We ran r2SCAN meta-GGA on SrCa3Bi4 (space group Pm-3m) and found that its atomic volume is 36.0 Å3/atom.
When Tc2BeSi2 (space group I4/mmm, tetragonal) is calculated with r2SCAN meta-GGA, the atomic volume is 12.2 Å3/atom.
When CaAl2P2 (space group P6_3/mmc, hexagonal) is calculated with r²SCAN+rVV10, the atomic volume is 21.1 Å3/atom.
When Cs2Cu2TiSe4 (space group P4_2/mcm, tetragonal) is calculated with r2SCAN meta-GGA, the atomic volume is 27.6 Å3/atom. In the lab, Cs2Cu2TiSe4 (P42/mcm) shows a volume of 27.08 Å³/atom (153 K, diffraction).
We ran DFT (PBE) on ScRhSn (space group Pnma, orthorhombic) and found that its atomic volume is 19.7 Å3/atom.
When CsTiOF3 (space group Pmmm, orthorhombic) is calculated with r²SCAN+rVV10, the atomic volume is 16.0 Å3/atom.
When Li5Ir2AlSi2 (space group R-3m, rhombohedral) is calculated with r2SCAN meta-GGA, the atomic volume is 14.3 Å3/atom.
When NH4SbS2 (space group C2/c, monoclinic) is calculated with r²SCAN+rVV10, the atomic volume is 15.3 Å3/atom.
When Zr2TiNbSb2 (space group P-4m2, tetragonal) is calculated with DFT (PBEsol), the atomic volume is 20.1 Å3/atom.
When AcCuSnSe3 (space group Cmcm, orthorhombic) is calculated with r²SCAN+rVV10, the atomic volume is 25.4 Å3/atom.
We ran r2SCAN meta-GGA on LiThPd2As2 (space group P6_3/mmc, hexagonal) and found that its atomic volume is 18.2 Å3/atom.
We ran r²SCAN+D4 on alpha-ThCl4 and found that its atomic volume is 26.8 Å3/atom. As measured, ThCl4 (I41/amd) has a volume of 26.98 Å³/atom (diffraction).
We ran r²SCAN+rVV10 on ZnIn2Se4 (space group Fd-3m) and found that its atomic volume is 24.6 Å3/atom. As measured, ZnIn2Se4 (I-4) has a volume of 26.60 Å³/atom (diffraction).
We ran r²SCAN+rVV10 on LiPb2Br5 (space group I4/mcm) and found that its atomic volume is 32.6 Å3/atom.
When BaIr2Ge2 (space group I4/mmm) is calculated with DFT (PBEsol), the atomic volume is 20.4 Å3/atom.
When Sc(CN2)F (space group P4/mbm, tetragonal) is calculated with HSE06 hybrid DFT, the atomic volume is 13.7 Å3/atom.
When KMn4As3 (space group P4/mmm, tetragonal) is calculated with r²SCAN+rVV10, the atomic volume is 21.5 Å3/atom.
When CsGaO2 (space group I-42d) is calculated with r²SCAN+rVV10, the atomic volume is 17.5 Å3/atom.
When BaBeCl4 (space group I4_1/a, tetragonal) is calculated with r2SCAN meta-GGA, the atomic volume is 25.6 Å3/atom.
When Sr2Au3Zn (space group Pmm2, orthorhombic) is calculated with r²SCAN+rVV10, the atomic volume is 24.7 Å3/atom.
We ran optB86b-vdW on NaSnN (space group P6_3mc, hexagonal) and found that its atomic volume is 17.5 Å3/atom. In the lab, it shows a volume of 17.44 Å³/atom (220 K, diffraction).
We ran r2SCAN meta-GGA on Rb2RhH7 (space group Fmm2, orthorhombic) and found that its atomic volume is 16.5 Å3/atom.
We ran r²SCAN+rVV10 on RbCu3Cl4 (space group R32, rhombohedral) and found that its atomic volume is 22.3 Å3/atom.
We ran r²SCAN+rVV10 on Li4CuCl5 (space group Cmmm) and found that its atomic volume is 16.3 Å3/atom.
We ran r²SCAN+rVV10 on AgF3 (space group P2_12_12_1, orthorhombic) and found that its atomic volume is 13.5 Å3/atom.
When AgSbP2Se6 (space group R3, rhombohedral) is calculated with r²SCAN+rVV10, the atomic volume is 25.3 Å3/atom.
We ran HSE06 hybrid DFT on CaHfO3 (space group R3c, rhombohedral) and found that its atomic volume is 13.0 Å3/atom.
We ran r²SCAN+rVV10 on In5Sn2 (space group R-3m, rhombohedral) and found that its atomic volume is 26.1 Å3/atom.
We ran DFT (PBEsol) on LiScPt2 (space group Fm-3m, cubic) and found that its atomic volume is 15.2 Å3/atom.
When Na2CeP2 (space group P-3m1) is calculated with r2SCAN meta-GGA, the atomic volume is 23.8 Å3/atom.
We ran r²SCAN+rVV10 on AlB2-type YB2 (space group P6/mmm) and found that its atomic volume is 12.1 Å3/atom. In experiments on it, the volume is 11.98 Å³/atom (diffraction).
When SiO2 (space group P6/mmm) is calculated with HSE06 hybrid DFT, the atomic volume is 16.9 Å3/atom. Measurements on SiO2 (P3121) find a volume of 12.58 Å³/atom (diffraction).